Simulation summary

crystal & space group & case & method & remark & result & experiment \\
\hline
(0001)-oriented ordered MoSe₀.₅S₁.₅ surface & No. 156 & - & HSE06, as a correction to r²SCAN+rVV10 & edges about 0.4 eV higher on a face of like energy & ionisation energy by HSE06 5.54 eV; electron affinity by HSE06 4.40 eV & - \\
Pt₄Pd & No. 87 & - & DFT-r2SCAN & - & calculated band gap 0.00 eV & - \\
Cd₂SiO₄ & No. 70 & - & DFT-HSE06 & - & calculated band gap 3.21 eV & - \\
HgPdLa & No. 189 & - & DFT-r2SCAN & - & density 10.38 g/cm³; energy above competing phases -20 meV/atom; cohesive energy 3.62 eV/atom; states at Fermi level 0.70 per eV per atom & - \\
wolframite-type ScNbO4 & P2/c & - & DFT-HSE06 & - & calculated least direct gap 5.22 eV; density 4.83 g/cm³; energy above competing phases -51 meV/atom & band gap = 4.8 eV (monoclinic wolframite-type, powder, UV-vis diffuse reflectance) \\
(512̄)-oriented InZnAgS₃ surface & No. 8 & - & DFT-r2SCAN & - & surface energy 0.48 J/m2 & - \\
Ta₃Bi₇O₁₈ & No. 1 & - & DFT-r2SCAN & - & density 9.28 g/cm³; energy above competing phases 3 meV/atom; cohesive energy 5.27 eV/atom & Ta3Bi7O18 (phase not stated): density = 9.395 g/cm³ (from XRD lattice parameters) \\
spinel CdFe2O4 & Fd-3m & (100) surface & r²SCAN+U+rVV10 & - & surface energy 1.42 J/m2 & - \\
(110)-oriented BeFe₂V surface & No. 225 & - & DFT-r2SCAN & - & surface energy 2.49 J/m2 & - \\
CsCl-type FeSi & - & - & DFT-PBEsol & - & density 6.84 g/cm³; energy above competing phases 8 meV/atom; states at Fermi level 0.23 per eV per atom & FeSi (P213): density = 6.1 g/cm³ (300 K) \\
Ti4Nb3Al9 & P4/mmm & - & DFT-r2SCAN & - & density 4.58 g/cm³; energy above competing phases 48 meV/atom; cohesive energy 4.79 eV/atom; states at Fermi level 0.60 per eV per atom & - \\
Ni₂U₄C₅ & No. 47 & - & DFT-r2SCAN & - & largest atomic moment 1.66 μB; magnetisation 0.00 T; size of the spin polarisation at Fermi level 0.00 % & - \\